rMS-RPBEl gives Ru₂Pt₇ (space group No. 162) a density of states within about 0.2 eV of the Fermi level of 1.410 states/eV per atom.
r²SCAN+D3(BJ) gives CsZnP (space group P-6m2) a volume of 27.7 Å³/atom.
r2SCAN meta-GGA predicts that Sc5Ag4Sn (space group P4/mmm) has a bulk modulus of 85 GPa.
r2SCAN meta-GGA gives ordered In₀.₅Ga₂.₅BP₄ (space group No. 160) (+1.6% uniaxial strain along [0001]) an energy relative to the unstrained cell of 2.994 meV/atom and a uniaxial stress, positive in tension of 3.272 GPa.
BEEF-vdW gives Mo2VS3Se3 (space group Cm) a density of states within about 0.2 eV of the Fermi level of 0.426 states/eV per atom.
GGA-PBEsol predicts that ordered Zn₀.₅Hg₀.₅SnSe₂ (space group No. 10) has a density of states within about 0.2 eV of the Fermi level of 0.282 states/eV per atom.
r2SCAN meta-GGA gives CdZnSnO₄ (space group No. 51) (-1% uniaxial strain along [001]) (remark: doubtful) a hole mass (harmonic mean over directions) of 3.158 m_e.
r2SCAN meta-GGA predicts that NbMoCu₃Al₃ (space group No. 25) (-2.4% uniaxial strain along [001]) has a longest distance from Al to its first shell of neighbours of 2.909 Å and a mean transverse strain of 0.878 %.
DFT-LDA predicts that Hf2Co3NiSi4 (space group P-4m2) has an elastic Debye temperature of 485.7 K.
BEEF-vdW gives TaSn3SSe7 (space group P3m1) (-1% biaxial strain in the (0001) plane) a density of states within about 0.4 eV of the Fermi level of 0.237 states/eV per atom, an energy relative to the unstrained cell of 1.991 meV/atom and a mean in-plane stress, positive in tension of -1.186 GPa.
GGA-PBEsol gives UFeS₃ (space group No. 63) (+0.8% uniaxial strain along [001]) a longest distance from Fe to its first shell of neighbours of 2.290 Å and a mean transverse strain of -0.367 %.
r2SCAN meta-GGA predicts that Ag₂As₂S₇ (space group No. 12) (on the lattice of Ag2P2S7) has a mean distance to the nearest neighbour of 2.215 Å and a mean distance from the As site to its 4 nearest neighbours of 2.177 Å.
r2SCAN meta-GGA gives Li₂CdSiTe₄ (space group No. 121) (-2.25% uniaxial strain along [001]) a volume of 30.3 Å³/atom.
WC predicts that CuGa₂PSe₂ (space group No. 119) (on the lattice of CuIn2PSe2) has a computed band gap of 0.00 eV.
AK13 gives NaYIn₂I₆ (space group No. 146) a hole mass (harmonic mean over directions) of 1.234 m_e.
MACE-MPA-0 (machine-learned potential) predicts that In₂GaPAs₂ (space group No. 119) (remark: without LO-TO splitting) has a highest zone-center phonon of 305 cm-1.
HSE06+D3(BJ) predicts that Li₂SnBr₆ (space group No. 162) has a computed smallest direct gap of 2.721 eV and a hole mass (harmonic mean over directions) of 0.963 m_e.
BEEF-vdW gives hcp Y a density of states within about 0.2 eV of the Fermi level of 1.997 states/eV per atom, a mean Fermi velocity of 2.702 10⁵ m/s, a shear modulus (Hill average) of 26.55 GPa, a Young's modulus (Hill average) of 65.99 GPa, a Poisson's ratio (Hill average) of 0.243 and a longitudinal speed of sound in a polycrystal of 4.152 km/s. Experimentally, it has a shear modulus of 25.8 GPa (hcp), a Young's modulus of 63.5 GPa (CRC handbook value), a Poisson's ratio of 0.27 (α) and a longitudinal speed of sound of 4280 m/s (α).
GGA-PBEsol gives NiGaF₅ (space group No. 71) (on the lattice of ZnGaF5) (remark: doubtful) an electron effective mass of 4.20 m_e.
r2SCAN meta-GGA predicts that Ba₄AsI₅ (space group No. 71) (remark: doubtful) has a hole mass (harmonic mean over directions) of 2.884 m_e.
AM05 gives chalcopyrite AgAlSe₂ a volume of 24.3 Å³/atom. In experiments on it, the volume is 23.83 Å³/atom (diffraction).
MACE-MPA-0 (machine-learned potential) gives TaSi6CGe6 (space group R3m) a formation energy of 0.21 eV/atom.
HSE12s gives Ba₂SOCl₂ (space group No. 5) a computed band gap of 3.64 eV.
r2SCAN meta-GGA predicts that WPt4Ag3 (space group I4/mmm) has a lattice constant a of 4.029 Å, a lattice constant c of 15.76 Å, a density of 16.72 g/cm³ and a mean distance to the nearest neighbour of 2.750 Å.
r2SCAN meta-GGA gives Ni₃Cu (space group No. 59) a density of states within about 0.4 eV of the Fermi level of 1.064 states/eV per atom, a spin polarisation near the Fermi level of -69.38 % and a largest spin moment on one atom of 0.678 μB.
HSE06 hybrid DFT predicts that Sr₂Cu₂O₅ (space group No. 55) (-1.2% uniaxial strain along [100]) has an energy relative to the unstrained cell of 0.733 meV/atom and a uniaxial stress, positive in tension of -1.609 GPa.
SevenNet-0 (machine-learned potential) gives NaSc₂AsO₆ (space group No. 146) an elastic constant C44 of 54.65 GPa, a Poisson's ratio (Hill average) of 0.293, a longitudinal speed of sound in a polycrystal of 7.092 km/s, a transverse speed of sound in a polycrystal of 3.840 km/s and an elastic Debye temperature of 561.9 K.
MACE-MPA-0 (machine-learned potential) gives rutile RuO₂ (-1% biaxial strain in the (001) plane) a volume of 10.9 Å³/atom. In experiments on unstrained RuO2 (P42/mnm), the volume is 10.46 Å³/atom (diffraction).
GGA-PBEsol gives Ba₂CdAs₂ (space group No. 72) (+1.5% shear strain between [001] and [010]) an energy relative to the unstrained cell of 0.309 meV/atom and a shear stress of 0.207 GPa.
GGA-PBEsol gives BaGa₂P₂O₇ (space group No. 155) (remark: doubtful: the cell's symmetry or starting geometry may have kept it from a lower structure) an electron effective mass of 2.04 m_e.
PBEsol+SOC predicts that ZrPo (space group No. 194) (remark: doubtful) has a mean Fermi velocity of 3.430 10⁵ m/s.
r²SCAN+D3(BJ) predicts that C₈O₄Se₂ (space group No. 58) (at 2 GPa) has a volume of 13.4 Å³/atom. Experiment gives C8O4Se2 (Pnnm) at ambient pressure a volume of 15.39 Å³/atom (diffraction).